With r²SCAN, we obtain for In₄(C₄H₁₀S)F₁₂·H₂O in #1 a shear modulus of elasticity of 19 GPa and a Young modulus of 50 GPa.
Calculations on tetragonal double perovskite barium yttrium tantalate with an optimally tuned hybrid with spin-orbit coupling yield a calculated VBM–CBM gap of 5.69 eV. Experiment gives Ba2YTaO6 (Fm-3m) a band gap of 4.6 eV (powder, diffuse reflectance).
With r2SCAN+U+rVV10, we obtain for CrRuSbO₇ in #2 a theoretical density of 5.68 g/cm3, an energy relative to competing phases of 85 meV/atom and an electronic density of states at the Fermi level N(E_F) of 0.05 per eV per atom.
With r2SCAN+rVV10, we obtain for Au₄S in #215 a total magnetic moment per atom of 0.00 μB per atom.
With the RPA on formation and cohesion (on r2SCAN's orbitals), we obtain for Ni3ScF15 in R32 a formation energy in the random phase approximation of -1.86 eV per atom and a cohesive energy in the random-phase approximation of 3.31 eV per atom.
With r2SCAN+rVV10, we obtain for the (211) surface plane of Zn₂SnTe₄ in #31 a γ_surf of 0.44 J m-2.
Calculations on Zn₃Be₂O₅ in #33 with r²SCAN yield a total magnetic moment per atom of 0.00 μB per atom.
Calculations on nickel sulfate in #63 with r2SCAN+U yield a theoretical density of 4.00 g/cm3 and an energy relative to competing phases of -102 meV/atom. In the lab, it shows a density of 4.01 g/cm³ (orthorhombic, 298 K).
With r2SCAN+U, we obtain for TiVO₄ in #12 (remark: the magnetic order is undecided) a total magnetic moment per atom of 0.17 μB per atom.
Calculations on ZnSc2GaZrN5 in P3m1 with r²SCAN yield a theoretical density of 5.46 g/cm3 and a cohesive energy per atom of 5.65 eV per atom.
Calculations on Co₂Ni in #164 with r²SCAN yield a V/N of 10.9 A^3/atom.
Calculations on L12 Mn₃Sb with r²SCAN yield an E_f of -0.07 eV per atom.
Calculations on Cs₃NiF₇ in #127 with r2SCAN+U yield an E_f of -2.51 eV per atom.
With r²SCAN, we obtain for LaCu₂Au₄ in #138 an E_f of -0.40 eV per atom.
With r²SCAN, we obtain for RuTcO₄ in #4 an E_f of -1.42 eV per atom.
Calculations on Ti₂Fe₃P in #194 with r²SCAN yield a V/N of 12.7 A^3/atom.
With r2SCAN+U, we obtain for Au₂ZrTiO₅ in #1 a V/N of 13.8 A^3/atom.
With r2SCAN+U, we obtain for Fe₃Ta₂Mo₂O₁₂ in #1 a total magnetic moment per atom of 0.42 μB per atom.
Calculations on lanthanum vanadate in #63 with r²SCAN yield a total magnetic moment per atom of 0.00 μB per atom.
Calculations on Cs₆MgGe₈ in #58 with HSE yield a calculated minimum direct band gap of 1.76 eV, a calculated E_g (with SOC) of 1.73 eV, a theoretical density of 3.86 g/cm3 and an energy relative to competing phases of 34 meV/atom.
With r²SCAN, we obtain for Li₂CoSn₅ in #5 a maximum magnetic moment on an individual atom of 1.33 Bohr magnetons, a magnetization of 0.00 T and a magnitude of the spin polarisation of the Fermi-level density of states of 0.00 %.
Calculations on the (102) surface plane of Mn₂Ir in #139 with r²SCAN yield a work function Φ of 4.51 eV.
Calculations on Cs₂₆Al₂P₆Te₇ in #147 with r2SCAN, harmonic yield a lowest zone-center optical phonon frequency from r2SCAN (imaginary modes shown as negative) of -11 cm-1, a frequency of the top phonon branch at Γ at the r2SCAN level, ignoring LO-TO splitting of 410 cm-1, a most negative vibrational frequency with the r2SCAN meta-GGA (0 if all frequencies are real) of -11 cm-1 and a highest phonon frequency calculated with r2SCAN of 419 cm-1.
With r²SCAN, we obtain for HfNbFe₃Al in #160 a V/N of 14.3 A^3/atom.